post-perovskite magnesium metagermanate, (100) in-plane biaxial strain of +0.5% by DFT-LDA => theoretical E_g^dir 2.788 eV [lab value: unstrained MgGeO3 (Pbca): optical gap = 5.68 eV (polycrystal, 295 K, diffuse reflectance)]
titania(B) in #12, uniaxial strain ε = +0.5% along [010] by SCAN0 => theoretical E_g^dir 5.654 eV [lab value: unstrained TiO2 (anatase, I41/amd): smallest direct gap = 3.5 eV]
ScAlN₂ in #166, uniaxially strained by -2.4% along [11-20], zero transverse strain by SCAN+rVV10 => theoretical E_g^dir 2.941 eV
Pb₃S₂Se in #63 by GGA-PBEsol => theoretical E_g^dir 0.173 eV
HfTiSnO₆ in #149, under 3 GPa by HSE => theoretical E_g^dir 4.185 eV
RbInS₂ in #119, at the lattice parameters of KInS₂ by HSE => theoretical E_g^dir 2.959 eV
Mg₆SnO₈ in #225 by PBEsol+D3(BJ) => theoretical E_g^dir 3.942 eV
Na₂TaBiO₆ in #146, under 4 GPa by HSE => theoretical E_g^dir 3.333 eV
sodium zinc arsenate in #82, uniaxial strain ε = +1% along [100] by mBJ => theoretical E_g^dir 5.834 eV
CdAlPS in #160 by r²SCAN => theoretical E_g^dir 2.347 eV
Ag₂CdSnSTe₃ in #8, uniaxially strained by -3% along [010], zero transverse strain by evGW0@r2SCAN => theoretical E_g^dir 0.619 eV
Pb6S2Se3Te in C2/m by HSE => theoretical E_g^dir 0.629 eV